Simulation summary

trigonal Si2GeSn(11-20) surface in P3m1, 10.3 Å film, hydrogen-capped; DFT-PBE; distance between the slab's top and bottom atomic planes, not counting H 8.459 Å; minimum pair distance r_min (H atoms omitted) 2.422 Å
hexagonal GaInO3 in P63/mmc, neutral In-on-Ga antisite defect, 30-atom cell; PBE0@PBE; computed max. energy gap near EF 3.639 eV; computed ε(lowest unoccupied) − ε(highest occupied) 3.639 eV; vs measured: undoped GaInO3 (β-Ga2O3 type, C2/m): band gap 3.3 eV (approximate)
trigonal Sn3Ge4Si5 in P3m1, neutral missing Si atom (site 1 of 5), 36-atom cell, from the pure elements; r2SCAN+rVV10 (remark: doubtful: it includes the strain energy of another functional's geometry); E_form 3.06 eV
beta-MoSi2 in P6222, (0001) surface, 8.8 Å film; DFT-r2SCAN (remark: doubtful: it includes the strain energy of another functional's geometry); surface energy per unit area 2.14 J/m^2
monoclinic Sb4S3Se3 in Pm; HSE06@PBE; computed max. energy gap near EF 1.280 eV; computed ε(lowest unoccupied) − ε(highest occupied) 1.280 eV; vs measured: Sb4S3Se3 (alloy, Pnma): band gap 1.33 eV (nanostructure, optical absorption)
monoclinic SnCuAg2 in P21/m, under -1.2% of biaxial strain in the (001) plane (on the ordered crystal's own axes); DFT-PBE; density of states within about 0.4 eV of the Fermi energy 0.261 states/eV per atom
Ga2O3, (100)-oriented film, about 12 Å thick; HSE06@PBE; ionisation energy 8.39 eV
monoclinic Bi4Sb2Te9 in C2/m; MACE-MPA-0+D3(BJ) (machine-learned potential); G_VRH 18.08 GPa; aggregate Young's modulus Y (VRH) 46.98 GPa; ν_VRH 0.299
GeSi3 in Pmn21, under +1.5% of biaxial strain in the (001) plane; AM05; computed max. energy gap near EF 0.279 eV; computed ε(lowest unoccupied) − ε(highest occupied) 0.279 eV
monoclinic GaAlInSc2N5 in C2/m; DFT-r2SCAN (remark: doubtful: it includes the strain energy of another functional's geometry); formation energy from the elements -1.14 eV atom⁻¹
monoclinic BiYCd2O4Br2 in Pm; DFT-r2SCAN (remark: doubtful); orientationally averaged effective hole mass (harmonic average) 2.071 m_0
cubic InNa(1 1 0) surface in Pm-3m, 10.7 Å film; DFT-PBE; average nearest-neighbor distance ⟨dNN⟩ 3.247 Å; geometric slab thickness excluding atomic radii 9.651 Å; separation of the closest pair of atoms 3.158 Å